DFT results

* CdMnC$_2$O$_6$ in R-3: r²SCAN+rVV10 (remark: doubtful: it includes the strain energy of another functional's geometry) E$_{form}$ -1.69 eV atom⁻¹
* MgHgZn2Te4 in P-4m2, -1.5% uniaxial strain along [100]: PBE direction-averaged hole mass m$_h$ (harmonic mean) 0.168 m0, ΔE vs. the undeformed cell 1.081 meV/atom, uniaxial stress (+ tensile, − compressive) -0.716 GPa
* TaNbN$_2$ (tantalum niobium nitride) in P3m1: WC (remark: doubtful: it includes the strain energy of another functional's geometry) E$_{form}$ -1.10 eV atom⁻¹
* YF3 in Pnma: HSE06@PBE calculated E$_g$ 10.03 eV
* Sr2TiSnO6 in Fm-3m: rigid-ion Morse (force field) cell volume per atom 12.7 A^3/atom
* Sr$_2$HfPbO$_6$ (strontium hafnium lead oxide) in Fm-3m: PBE E$_{form}$ -2.44 eV atom⁻¹
* SnGe$_3$ (tin germanide) in P3m1, +1.6% (0001) biaxial strain: PBEsol relative change in the (0001) interplanar spacing -0.568 %
* Ba$_2$CaWS$_6$ (barium calcium tungsten sulfide) in I4/m, +1% (100) biaxial strain: vdW-DF2 cell volume per atom 27.3 A^3/atom
* orthorhombic FeSe in Cmme, +0.75% biaxial strain in the (001) plane: HSE06 magnetic moment 0.00 μB/atom
* Al$_2$Ti intermetallic in Immm, in the Al$_2$Cu lattice: PBEsol density of states N(E) averaged over approximately E$_F$ ± 0.2 eV 1.233 states/eV per atom, mean carrier speed at the Fermi energy 2.672 10⁵ m/s
* LaYAl$_2$O$_6$ (lanthanum yttrium aluminum oxide) in I-42m: WC (remark: doubtful: it includes the strain energy of another functional's geometry) E$_{form}$ -3.57 eV atom⁻¹
* NiPtAg2Cu4 in P4/mmm: PBE density of states N(E) averaged over approximately E$_F$ ± 0.4 eV 0.408 states/eV per atom
* WMoSe$_4$ (tungsten molybdenum selenide), sheet: PBEsol ionisation energy 5.26 eV
* Nb$_6$PtAu intermetallic in Pm-3, -1.6% (001) biaxial strain: r2SCAN cell volume per atom 17.1 A^3/atom
* MnCo intermetallic in P-6m2, uniaxial [0001] strain of -1.5%: r2SCAN cell volume per atom 10.0 A^3/atom
* niobium mononitride (NbN) in P6$_3$mc: MS2 cell volume per atom 13.0 A^3/atom; vs experiment: NbN (Fm-3m): volume = 10.47 Å³/atom (diffraction)